Simulation summary

crystal  symmetry  case  functional  remark  top optical phonon [cm⁻¹]  expt.
rutile SnO₂  -  -2% biaxial strain in the (110) plane  PBEsol  without LO-TO splitting  780  unstrained SnO2 (rutile, P42/mnm): highest zone-centre phonon = 777 cm⁻¹ (single crystal, B2g mode)
trigonal Al₄As₃Sb  P3m1  on the lattice of Ga4As3Sb  GFN1-xTB (tight binding)  without LO-TO splitting  331  -
trigonal Pt₃CuAl₂  P3m1  on the lattice of Ag3CuAl2  PBEsol  without LO-TO splitting  304  -
monoclinic In₃GaP₂Sb₂  Cm  at 2 GPa  PBEsol  without LO-TO splitting  330  -
monoclinic In₃BN₂As₂  Cm  -  r2SCAN  without LO-TO splitting  862  -
scheelite-type LuVO4  I41/a  -1.2% biaxial strain in the (110) plane  PBEsol  without LO-TO splitting  838  unstrained LuVO4 (I41/a): highest zone-centre phonon = 830 cm⁻¹ (Raman)
monoclinic BaAu₂SnO₂Se₂  C2  -  r2SCAN  without LO-TO splitting  591  -
tetragonal Al₃Au₄Zn  P4/mmm  -  PET-MAD-S 1.6 (machine-learned potential)  without LO-TO splitting  294  -
monoclinic Sn₂S₃  C2/m  -  r²SCAN+rVV10  without LO-TO splitting  297  -
SrMg5Bi4  P-3m1  -  r2SCAN  without LO-TO splitting  237  -
trigonal Ba₃S₂Se  P3̄m1  -  r2SCAN  without LO-TO splitting  231  -
tetragonal Zn₃SnS₄  I4̄2m  -  r2SCAN  without LO-TO splitting  308  -
Mn2CoAl  P4mm  -  MACE-MPA-0 (machine-learned potential)  without LO-TO splitting  289  -
L12 AuCu₃  -  -  HSE06  without LO-TO splitting  204  -
orthorhombic MnAlSn  Pnma  -0.8% biaxial strain in the (001) plane  r2SCAN  without LO-TO splitting  382  -
trigonal GeSnS₃Te  P3m1  -1.5% biaxial strain in the (0001) plane, other dimensions held  rVV10  without LO-TO splitting  324  -